Simulation summary

crystal  symmetry  system  lab value  theory  remark  volume [Å³/atom]
HfWN$_2$  P-6m2  -  -  DFT-PBEsol  -  10.8
FeNiB  Fmmm  under biaxial strain of -1.5% in the (100) plane  -  DFT-PBEsol  -  8.4
In$_2$GaTe$_2$Se  P3m1  under biaxial strain of -1.5% in the (0001) plane  -  DFT-PBEsol  -  25.9
Ge4Si3C  P3m1  -  -  DFT-PBE  -  19.6
LiBiPCl  Pmn2$_1$  -  -  PET-MAD-S 1.6 (machine-learned potential)  -  24.1
KLiTe  P4/nmm  under biaxial strain of -1% in the (001) plane  unstrained KLiTe (P4/nmm): volume 30.12 Å³/atom (diffraction)  DFT-PBEsol  -  28.8
Zn$_3$P$_2$O$_8$  C2/c  -  volume 12.80 Å³/atom (diffraction)  MACE-MPA-0 (machine-learned potential)  -  13.8
Ga$_2$AlAs$_3$  I-4m2  -  -  DFT-PBE  -  23.7
Mo  Im-3m  -  volume 15.59 Å³/atom (diffraction)  rSCAN  -  15.6
InVSe$_4$  P2$_1$/c  uniaxial [010] strain of +0.5%  -  DFT-PBEsol  -  21.1
Y2ScBN4  Cm  -  -  DFT-PBE  -  17.4
La$_2$Pt$_3$Pd$_3$  P-4m2  under biaxial strain of -1% in the (100) plane  -  DFT-PBEsol  -  18.1
GeBi$_2$Se$_2$Te$_2$  Imm2  under an applied pressure of 2 GPa  -  DFT-PBEsol  -  28.9
Ge$_2$Ga$_2$Te$_5$  P-3m1  under an applied pressure of 3 GPa  -  rVV10  -  26.6
zincblende Si$_{0.5}$Ge$_{0.5}$  F-43m  under an applied pressure of 4 GPa  -  PET-OMat-S (machine-learned potential)  -  20.9
Al$_2$Co  P4/mmm  -  -  optB86b-vdW  -  14.8
Mn2Ir4HgGe  R-3m  -  -  DFT-PBE  -  15.0
β-GaSe  P6$_3$/mmc  -  volume 24.24 Å³/atom (diffraction)  DFT (LDA)  -  23.8
CdSnPBi  R3m  -  -  DFT-PBEsol  -  30.7
RuBNP  P-6m2  -  -  DFT (LDA)  doubtful: it relaxed to a cell whose proportions differ from the given one's by over 8%  12.4
VNiSi$_4$  R-3m  -  -  MACE-MPA-0 (machine-learned potential)  -  14.1
Ti$_4$Ge$_3$C  P-43m  -  -  DFT (LDA)  -  19.6
PtSe$_2$  P6$_3$/mmc  -  PtSe2 (P-3m1): volume 20.18 Å³/atom (diffraction)  DFT (LDA)  -  19.8
hexagonal MoP  -  -  volume 14.35 Å³/atom (diffraction)  revPBE  -  14.7
Sr2HfTiO6  P4/mmm  at 6 GPa  -  PET-OMAD-S (machine-learned potential)  -  12.3
MnGa$_4$  Im-3m  under biaxial strain of -1.2% in the (001) plane  -  DFT-PBEsol  -  16.7
Zr$_3$N$_2$O$_3$  Cmc2$_1$  -  -  DFT-PBE  -  14.4
SiO$_2$  C222$_1$  under biaxial strain of -1.5% in the (100) plane  unstrained SiO2 (C2221): volume 15.08 Å³/atom (diffraction)  non-SCC DFTB (tight binding)  -  13.4
ordered Ba$_{0.5}$Ca$_{0.5}$NbO$_3$  P4/mmm  -  -  PET-OMat-S (machine-learned potential)  -  13.8
W$_2$CuAl$_5$  P4/mmm  uniaxial [100] strain of +0.8%  -  DFT-PBEsol  -  14.5
LaAgZn  P-6m2  uniaxial [11-20] strain of +1%  -  revPBE+D3(BJ)  -  22.2
InAu$_2$N  P4/mmm  -  -  MACE-MPA-0 (machine-learned potential)  -  22.8